Computed values

Sc2HfTiRu2Co2 (space group P4mm)
functional: PBEsol
net moment: 0.00 μB/atom

tetragonal Ni5FeCo4 (space group P4/mmm, no. 123)
functional: r²SCAN
remark: doubtful: the cell is unstable against strain in DFT
elastic constant C11: 201.9 GPa
elastic constant C12: 235.8 GPa
elastic constant C13: 151.3 GPa
elastic constant C33: 342.5 GPa
elastic constant C44: 107.1 GPa

rhombohedral YRhH6 (space group R-3m, no. 166)
functional: PET-OMat-S (machine-learned potential)
elastic constant C44: 26.13 GPa
Poisson's ratio (Hill average): 0.260
longitudinal speed of sound in a polycrystal: 4.815 km/s
transverse speed of sound in a polycrystal: 2.742 km/s
elastic Debye temperature: 448.7 K

tetragonal Fe5CoSi2 (space group P-4m2, no. 115)
functional: AM05
calculated band gap: 0.00 eV

monoclinic CuZnAlSe3 (space group Cm, no. 8)
functional: SG4
elastic Debye temperature: 279.1 K

rhombohedral MgSn3C4N8 (space group R-3m, no. 166)
functional: r²SCAN
energy of formation: -0.01 eV/atom

triclinic HfZr2S2Te3Se (space group P1, no. 1), Cm atomic arrangement with 31% mixed pairs
functional: HSE06+D3(BJ)
remark: doubtful: it includes the strain energy of another functional's geometry
energy relative to the Cm order with 44% unlike pairs: 3.563 meV/atom

fct CoPt
functional: v2-sregTM
net moment: 1.13 μB/atom
experimental value: net moment 1.2 μB/atom

trigonal PtCo4Pd (space group P3m1, no. 156)
functional: EAM (force field)
volume: 12.5 Å³/atom

rhombohedral YSc2In2N5 (space group R3m, no. 160)
functional: PBEsol
calculated smallest direct gap: 1.067 eV

K4NiPdSe4 (space group C2/m)
functional: r²SCAN
mean electron mass: 0.62 m_e

orthorhombic Ba2RhPdSn4 (space group Amm2, no. 38), (100) biaxial strain, ε = +1.5%
functional: r²SCAN
volume: 27.7 Å³/atom

cubic nickel germanide (space group F-43m, no. 216)
functional: MACE-MPA-0 (machine-learned potential)
volume: 19.3 Å³/atom
experimental value: NiGe (Pnma): volume 13.40 Å³/atom (diffraction)

hexagonal germanium diselenide (space group P6_3/mmc, no. 194)
functional: vdW-DF3-opt1
energy of formation: 0.03 eV/atom
experimental value: GeSe2 (phase not stated): formation enthalpy -93.2 kJ/mol (298.15 K)

trigonal K2TiN2 (space group P-3m1, no. 164)
functional: optB86b-vdW
density of states within about 0.2 eV of the Fermi level: 0.460 states/eV per atom

orthorhombic CuTaNbSb3 (space group I2_12_12_1, no. 24)
functional: r²SCAN
lattice constant a: 5.322 Å
lattice constant b: 5.322 Å
lattice constant c: 16.76 Å
density: 9.835 g/cm³
mean distance to the nearest neighbour: 2.791 Å